Simulation summary

With SevenNet-0 (machine-learned potential), we obtain for trigonal AuCuSn2 (P-3m1) an E_f of -0.12 eV atom⁻¹. Calculations on TaSn (P63/mmc) with GGA-PBEsol yield an electronic DOS in a window of about ±0.2 eV centered on the Fermi energy of 1.128 states/eV per atom and an average band velocity magnitude at EF of 3.003 10⁵ m/s. Calculations on monoclinic AlGa3O6 (Cm) (under uniaxial strain of +2% in the [001] direction) with PET-MAD-S 1.6 (machine-learned potential) yield a cell volume per atom of 10.3 Å³/atom. With GW (G₀W₀@PBE), we obtain for h-BN (P63/mmc) (-2.25% biaxial strain in the (0001) plane) a theoretical direct band gap of 5.193 eV. Experimentally, BN (hexagonal (layered), P63/mmc) has a smallest direct gap of 6.42 eV (film, 300 K, photocurrent excitation spectroscopy). Calculations on monoclinic Na3Li2Cl5 (C2/m) with PBE0@PBE yield a theoretical direct band gap of 7.362 eV. With GGA-PBE, we obtain for monoclinic NaLiAl2O4 (C2/m) an electron band mass of 0.43 m_e. With vdW-DF, we obtain for cubic ZrN (remark: doubtful: it includes the strain energy of another functional's geometry) an E_f of -1.92 eV atom⁻¹. When it is measured, the formation enthalpy is -365.3 kJ/mol (298 K, NIST-JANAF thermochemical tables). Calculations on rhombohedral KNbO3 (R3m) (-0.5% uniaxial strain along [11-20]) with GGA-PBE yield a strain-induced change in total energy of 0.094 meV per atom and a longitudinal stress in uniaxial tension (+) or compression (−) of -0.381 GPa. Calculations on rhombohedral MgZnGeSiO6 (R3) with GW (G₀W₀@PBE) yield a theoretical direct band gap of 5.588 eV. With GGA-PBE, we obtain for SiO2 (P6222) (+1.6% biaxial strain in the (10-10) plane, other dimensions held) a mean biaxial stress (tension positive) of 4.764 GPa. With MACE-MPA-0 (machine-learned potential), we obtain for a sheet of PbO (-0.5% biaxial strain in its plane) a lowest ω_opt(Γ) (< 0 if imaginary) of 74.00 cm⁻¹. With TPSS, we obtain for trigonal CSi3 (P3m1) (under uniaxial strain of +0.5% in the [0001] direction) an electronic DOS in a window of about ±0.2 eV centered on the Fermi energy of 0.225 states/eV per atom, an average band velocity magnitude at EF of 5.248 10⁵ m/s, a strain-induced change in total energy of 0.324 meV per atom and a longitudinal stress in uniaxial tension (+) or compression (−) of 1.382 GPa. Calculations on tetragonal Fe2CoPd (P4/mmm) with MACE-MPA-0 (machine-learned potential) yield a cell volume per atom of 12.9 Å³/atom. Calculations on rhombohedral MnPd (R-3m) with GGA-PBEsol (remark: not the ground state) yield a magnetic moment of 2.05 μB per atom. Calculations on rhombohedral SnSi4C5 (R3m) ((10-10)-plane biaxial strain: -1%) with LDA yield a strain-induced change in total energy of 3.603 meV per atom and a mean biaxial stress (tension positive) of -5.106 GPa. Calculations on monoclinic Fe2NiAs2O8 (P2_1/c) with PBE+U yield a largest local spin magnetic moment μ_spin of 3.750 Bohr magnetons. With GFN1-xTB (tight binding), we obtain for hexagonal Sn (P6_3/mmc) a cell volume per atom of 34.5 Å³/atom. When Sn (I41/amd) is measured, the volume is 27.06 Å³/atom (298 K, diffraction). With GGA-PBEsol, we obtain for orthorhombic Ti2NbCN2 (Immm) an E_f of -1.45 eV atom⁻¹. With r²SCAN, we obtain for Hf4ZrN5 (I4/m) (-1.6% biaxial strain in the (001) plane) a unit-cell edge length a of 7.042 angstrom, a lattice parameter c of 4.558 angstrom, a calculated density of 12.86 g/cm³, a mean nearest-neighbour (NN) spacing of 2.209 angstrom, a minimum first-shell coordination distance d_min of N of 2.199 angstrom and a maximum distance from N to its first-shell neighbors of 2.279 angstrom. Calculations on orthorhombic Cd5Hg2SeTe6 (Imm2) with GGA-PBE yield a cell volume per atom of 35.4 Å³/atom. With PET-OMAD-S+D3(BJ) (machine-learned potential), we obtain for hexagonal WMoS4 (P-6m2) (under uniaxial strain of -2% in the [11-20] direction) a strain-induced change in total energy of 4.878 meV per atom and a longitudinal stress in uniaxial tension (+) or compression (−) of -4.885 GPa. With GGA-PBE, we obtain for HgZnGaSb2 (P2/m) a calculated density of 7.193 g/cm³, a mean nearest-neighbour (NN) spacing of 2.893 angstrom, a unit-cell edge length a of 4.532 angstrom, a unit-cell edge length b of 4.235 angstrom, a lattice parameter c of 7.266 angstrom and a conventional unit cell angle β of 106.5 °. With LDA, we obtain for orthorhombic HfVO4 (Pmc2_1) a cell volume per atom of 16.8 Å³/atom. Calculations on rock salt LiCl (Fm-3m) ((110)-plane biaxial strain: +3%) with GGA-PBEsol yield a strain-induced change in total energy of 6.037 meV per atom and a mean biaxial stress (tension positive) of 2.061 GPa.